Calculated properties

- triclinic C2H18CdN2O12S2 in #2, under 1 GPa pressure: DD-RSH-CAM+SOC calculated Eg^dir 10.11 eV
- TiO2(B) in C2/m, +4.5% shear strain between [001] and [010]: HSE06 hybrid DFT calculated Eg^dir 4.640 eV, E_strain 4.969 meV per atom, tangential stress 3.000 GPa; vs measured: unstrained TiO2 (anatase, I41/amd): smallest direct gap 3.98 eV (experiment quoted from earlier work)
- monoclinic C10H2Cl2O2S2 in #14: N12-SX calculated Eg^dir 1.525 eV
- orthorhombic AgC6F5 in #63, under +1.12% shear between [001] and [100]: HSE06+D3 calculated Eg^dir 4.687 eV, hole effective mass mh* harmonically averaged over directions 1.025 m0, E_strain 0.056 meV per atom, tangential stress 0.038 GPa
- orthorhombic AuAgRb2Cl5F in #42: DFT (PBEsol) calculated Eg^dir 0.460 eV
- triclinic C3H20Cl2N2O5Pt in #2: HSE06+D3(BJ) (remark: doubtful: the cell isn't fully relaxed) calculated Eg^dir 3.759 eV
- triclinic C16H48Ge4Tl2P2 in #2: DD-r2SCANH calculated Eg^dir 5.833 eV
- C6H6IP in P21/m, -2.4% uniaxial strain along [010]: HSE03 calculated Eg^dir 3.654 eV
- trigonal AlFeNaH6 in #149, (0001)-plane biaxial strain: -1.5%: HSE06 hybrid DFT calculated Eg^dir 3.586 eV, E_strain 2.369 meV per atom, average in-plane stress (tensile positive) -2.741 GPa
- orthorhombic PbBF5 in #31: HSE12 calculated Eg^dir 7.617 eV, optical transition energy (median) 11.75 eV
- cubic Zn4Se3S in #215: DFT-LDA calculated Eg^dir 1.245 eV
- low cristobalite (SiO2), under +4.5% shear between [001] and [110]: HSE06 hybrid DFT calculated Eg^dir 7.336 eV, hole effective mass mh* harmonically averaged over directions 1.678 m0, E_strain 7.615 meV per atom, tangential stress 3.562 GPa; vs measured: unstrained SiO2 (P42/mnm): optical gap 8.75 eV (single crystal, 290 K, optical absorption threshold)
- Ti2RuNiBi2 in I-42d, on the lattice of Zr2RuNiBi2: mBJ calculated Eg^dir 0.531 eV
- NbF5 in P4/n, at 3 GPa: DFT-LDA calculated Eg^dir 5.094 eV
- Ga2TeS in R3m: PBEsol+D3(BJ) calculated Eg^dir 0.346 eV
- rhombohedral ZnHg3STe3 in #160: HSE06 hybrid DFT calculated Eg^dir 0.501 eV, hole effective mass mh* harmonically averaged over directions 0.218 m0
- hexagonal YKO2 in #194, under 10 GPa pressure: HSE06 hybrid DFT calculated Eg^dir 6.003 eV, Voigt–Reuss–Hill shear modulus 66.39 GPa, Young's modulus E in the Hill approximation 170.3 GPa, elastic modulus C11 256.9 GPa, elastic modulus C12 93.60 GPa, elastic modulus C13 71.11 GPa
- orthorhombic GaAl5P5As in #25, under +2.25% shear between [001] and [010]: SCAN+rVV10 calculated Eg^dir 1.714 eV
- NaLi2LaP2 in P-3m1: HSE06 hybrid DFT calculated Eg^dir 1.764 eV
- tetragonal Cl in #87: r2SCAN+D3(BJ) (remark: doubtful: two programs disagree under rev-vdW-DF2) calculated Eg^dir 2.747 eV
- rock-salt YN in Fm-3m: HSE06 hybrid DFT calculated Eg^dir 1.537 eV; vs measured: smallest direct gap 1.45 eV (powder, optical absorption edge)
- Mg2Ti3O8 in C2/m: HSE06 hybrid DFT calculated Eg^dir 4.297 eV
- rhombohedral Hg2Pb3S4Te in #160: HSE06 hybrid DFT calculated Eg^dir 0.960 eV
- tetragonal GaBa2O3Br in #129, under 3 GPa pressure: revPBE0 calculated Eg^dir 4.416 eV
- trigonal Sc4SrPbO8 in #162, constrained to the BaSrSc4O8 lattice: HSE06 hybrid DFT calculated Eg^dir 4.431 eV
- Al5P2As3 in I-4m2, at 2 GPa: WC calculated Eg^dir 1.381 eV
- orthorhombic HfK2Cs2S4 in #21: GW (G₀W₀@HSE06) calculated Eg^dir 4.709 eV
- monoclinic CdCs2AsH in #11: TASK calculated Eg^dir 2.766 eV
- cubic Bi2Si2O7 in #227: HSE06 hybrid DFT calculated Eg^dir 4.606 eV
- orthorhombic H3GaNF3 in #39, (010)-plane biaxial strain: +1.5%: r2SCAN meta-GGA calculated Eg^dir 6.363 eV
- A-type La2O3, -2% strain applied along the [11-20] axis: DFT (PBEsol) calculated Eg^dir 3.871 eV; vs measured: La2O3 (C-form, Ia-3): optical gap 5.6 eV (film, onset of strong absorption, UV absorption edge)
- C3H6MoN2O6 in P21/m, at 4.5 GPa: r2SCAN meta-GGA calculated Eg^dir 2.694 eV